GGA-PBEsol run on ScBi in P63/mmc finished: V/N = 26.5 Å^3/atom
r2SCAN+rVV10 run on lead iodide (PbI2) in R3m, no. 160 finished: V/N = 41.6 Å^3/atom; vs experiment: PbI2 (R-3m): volume 41.84 Å³/atom (diffraction)
r²SCAN run on YbNi2P2 in I4/mmm, no. 139 finished: E_f = -1.04 eV per atom
r²SCAN run on PaSbO4 in Cm, no. 8 finished: net magnetic moment μ = 0.00 μB/atom
r²SCAN run on SrBiS2Br in Pnma finished: ε_elec from r2SCAN = 5.86
r2SCAN+rVV10 run on NaInHfBr6 in R3 finished: V/N = 31.0 Å^3/atom
r²SCAN run on CaAgSb in Pnma, no. 62 finished: net magnetic moment μ = 0.00 μB/atom
HSE run on NaNbO2 in P63/mmc, no. 194 finished: calculated E_g^dir = 2.39 eV
r²SCAN run on Ti2RuC in I4mm finished: E_f = -0.79 eV per atom
rev-vdW-DF2 run on CaSb2Br2 in R-3m, no. 166 finished: E_f = -1.21 eV per atom
isotropic Eliashberg theory in r2SCAN run on Heusler MgNi2In finished: T_c (iso. Eliashberg, r2SCAN) = 0.0 K
PBEsol, fully quasi-harmonic run on RbNaO in P4/nmm, no. 129 finished: mean linear thermal expansion coefficient at 300 K (full QHA, PBEsol) = 53.2 ppm/°C
r2SCAN+rVV10 run on WI4F2 in I4/m, no. 87 finished: V/N = 29.6 Å^3/atom
GGA-PBEsol run on hexagonal La(OH)3 in P63/m finished: crystal density = 4.56 g/cm^3; vs experiment: density 4.45 g/cm³ (hexagonal)
GGA-PBEsol run on Li3Ge2Cl7 in P1 finished: crystal density = 2.81 g/cm^3
GGA-PBE run on CaLuPd in P-62m finished: V/N = 25.7 Å^3/atom
r²SCAN run on RuIr3B in P3m1, no. 156, wavelength: 633, thickness: 10 finished: minimum plasma energy over polarizations = 4.00 eV, power reflection coefficient at 633 nm = 68 %, Q_LSP (−ε′/ε″) at 633 nm = 0.29, L* = 86, red–green coordinate a* = -1, b* color value (+ yellow, − blue) = 2
r²SCAN run on MgTlSb in P-62m, no. 189 finished: E_f = -0.20 eV per atom
r2SCAN+rVV10 run on ordered Cs0.2Rb0.4K0.4F in Immm, no. 71 finished: calculated E_g = 6.09 eV
r2SCAN+rVV10 run on Na3VO3Se in R3c, no. 161 finished: crystal density = 3.15 g/cm^3, decomposition energy ΔE_d (compound minus competing phases) = -24 meV per atom, cohesion energy = 4.53 eV per atom
r2SCAN, of the electrons alone, at long wavelengths run on cubic double perovskite Ba2ScTaO6 finished: refr. index = 2.134, refractive index anisotropy (Δn) = 0.000
r2SCAN+rVV10 run on Cs2MgH4 in Pnma, no. 62 finished: V/N = 22.5 Å^3/atom; vs experiment: volume 23.59 Å³/atom (diffraction)
r2SCAN+rVV10 run on Mn3GeS4 in Pm-3m finished: crystal density = 4.33 g/cm^3, decomposition energy ΔE_d (compound minus competing phases) = 55 meV per atom, cohesion energy = 4.20 eV per atom
phonons alone in r2SCAN, at 300 K run on ThSbAs in I4/mmm finished: electron MFP at 300 K from r²SCAN = 14.3 nm